DFT results

B20 CoGe [P213]; PET-OMAD-S (machine-learned potential); aggregate compressional wave velocity V_P: 5.559 km s⁻¹; v_t (polycrystal): 2.999 km s⁻¹; θ_D^el: 436.7 K; vs experiment: Debye temperature = 403 K (calorimetric, T^3 term of the low-temperature heat capacity)
Mg2CdZnS4 [I-42m]; PET-MAD-S 1.6 (machine-learned potential); formation energy from the elements: -1.3 eV per atom
LuBiAl2O6 [P4/mmm]; r²SCAN+rVV10 (remark: doubtful); directionally averaged hole effective mass (harmonic mean): 1.422 m_0
GeSi₅ [P3m1, #156]; r2SCAN meta-GGA; bulk modulus B_0: 94 GPa
ordered Ge₀.₅Si₅.₅C [R3m, #160], -1.2% (0001) biaxial strain; TPSS; mean density of states in a window of roughly ±0.4 eV centred on E_F: 0.121 states/eV per atom
CuNi7 [Fm-3m]; DFT (PBEsol); mean density of states in a window of roughly ±0.2 eV centred on E_F: 1.389 states/eV per atom; spin polarization P close to the Fermi level: -73.24 %; largest local spin magnetic moment μ_spin: 0.590 μ_B
ordered Si₁.₅Ge₀.₅C [C222₁, #20]; MACE-MPA-0 (machine-learned potential); cell volume per atom: 13 Å³/atom
3R-LaCuO₂, +1.5% (0001) biaxial strain; WC; computed band gap: 2.3 eV
ScCu₂InO₄ [C2/m, #12], uniaxial [001] strain of +2%; DFT (PBEsol); unit-cell parameter a: 11.54 Å; lattice parameter b: 3.242 Å; c-axis length: 5.783 Å; crystal density: 5.465 g/cc; mean nearest-neighbour distance: 1.900 Å; d_min(Cu–first shell): 1.816 Å
FeSi-type MnSi, uniaxial [110] strain of +2%; DFT (PBEsol); mean density of states in a window of roughly ±0.2 eV centred on E_F: 0.671 states/eV per atom; spin polarization P close to the Fermi level: -47.26 %; largest local spin magnetic moment μ_spin: 1.057 μ_B; vs experiment: unstrained MnSi (cubic B20, P213): ordered moment = 0.4 μB (for Mn, helimagnetic ordered state)
CaHgFe4O8 [R3m]; PBE+U; net magnetization: 0.7 μB/atom
LaOCl [P4/nmm, #129]; DFT (PBEsol) (remark: without LO-TO splitting); highest optical phonon frequency at Γ: 461 cm-1
Fe₈Co₇Ni [P4/mmm, #123], -1% (001) biaxial strain; WC; net magnetization: 2.2 μB/atom
PdPt3SiGe3 [Pm]; r2SCAN meta-GGA; mean density of states in a window of roughly ±0.2 eV centred on E_F: 0.228 states/eV per atom
Pb2NbSnO6 [P4/mmm]; DFT (PBE); cell volume per atom: 14 Å³/atom
NaSrIn₃P₄ [P-43m, #215]; PET-OMAD-S+D3(BJ) (machine-learned potential); bulk modulus B_0: 53 GPa